{"formula": "TaSiC2", "sg": "#115", "xc": "vdW-DF-cx", "near-Fermi-level density of states (DOS, window half-width ≈ 0.2 eV) [states/eV per atom]": 0.242}
{"formula": "A15 GaNb3", "measured": "a = 5.163 Å", "xc": "PBEsol", "density [g/cm3]": 8.633, "average nearest-neighbor distance [angstrom]": 2.634, "unit-cell parameter a [angstrom]": 5.118, "average distance from Ga to its 12 nearest neighbors [angstrom]": 2.861}
{"formula": "L12 trinickel silicide", "case": "ε_[111] = +0.8%, uniaxial", "xc": "GFN1-xTB (tight binding)", "lowest zone-center optical phonon frequency (negative if imaginary) [cm-1]": -60.48}
{"formula": "Zn2SeTe", "sg": "#115", "measured": "ZnSe0.5Te0.5 (alloy, F-43m): band gap 2.3 eV", "xc": "HSE06", "computed electronic band gap [eV]": 1.67}
{"formula": "Ti2PtAl", "sg": "P3m1", "case": "on the lattice of Ti2CuAl", "xc": "r²SCAN+SOC", "remark": "doubtful", "average electron speed at the Fermi level [10⁵ m/s]": 2.824}
{"formula": "Ga2PAs", "sg": "#166", "case": "same cell size and shape as Al2PAs", "xc": "PET-OMat-S (machine-learned potential)", "Voigt–Reuss–Hill shear modulus [GPa]": 31.25, "VRH Young's modulus [GPa]": 84.96, "elastic constant C11 [GPa]": 143.7, "elastic constant C12 [GPa]": 70.08, "elastic constant C13 [GPa]": 89.71, "elastic constant C33 [GPa]": 120.6}
{"formula": "Zn3MgO4", "sg": "#221", "measured": "Zn3MgO4 (alloy, P63mc): band gap 3.83 eV (film, optical absorption)", "xc": "SCAN", "computed electronic band gap [eV]": 1.82}
{"formula": "w-boron nitride", "case": "(11-20) plane strained biaxially by +0.8%", "xc": "mBJ", "electron band mass [mₑ]": 0.44}